Formula & Space group & System & Functional & Volume per atom [Å3/atom] & measured \\
\hline
orthorhombic SO$_{2}$ (sulfur(IV) oxide) & #19 & external pressure of 8 GPa & HSE06+D3(BJ) & 12.6 & SO2 (Aea2) at ambient pressure: volume = 18.45 Å³/atom (143 K, diffraction) \\
monoclinic ordered CrSe$_{1.25}$S$_{0.75}$ & #8 & - & rVV10 & 18.7 & - \\